Calculated properties

HfN2W (space group No. 174), biaxially strained by +2.4% in the (0001) plane / GGA-PBE / a-axis length: 5.380 Å / lattice parameter c: 5.791 Å / density: 13.40 g cm⁻³ / average nearest-neighbor distance: 2.129 Å / distance from tungsten to the closest atom in its first coordination shell: 2.047 Å / longest W bond length in the first coordination shell: 2.178 Å
BaSe3V (space group No. 194), without spin polarization / DFT-LDA / a-axis length: 6.860 Å / lattice parameter c: 5.605 Å / density: 6.182 g cm⁻³ / average nearest-neighbor distance: 2.657 Å [experimental value: BaSe3V (P63/mmc): a = 6.999, c = 5.862 Å (diffraction)]
KLa2RbTe4 (space group No. 12), +1.5% strain applied along the [001] axis / GGA-PBE / a-axis length: 16.94 Å / lattice parameter b: 4.721 Å / lattice parameter c: 8.328 Å / density: 4.618 g cm⁻³ / average nearest-neighbor distance: 3.355 Å / distance from potassium to the closest atom in its first coordination shell: 3.635 Å
NaInCl4 (space group R-3m) / GGA-PBEsol / a-axis length: 4.888 Å / lattice parameter c: 20.56 Å / density: 3.273 g cm⁻³ / average nearest-neighbor distance: 2.646 Å / distance from indium to the closest atom in its first coordination shell: 2.410 Å / longest In bond length in the first coordination shell: 2.410 Å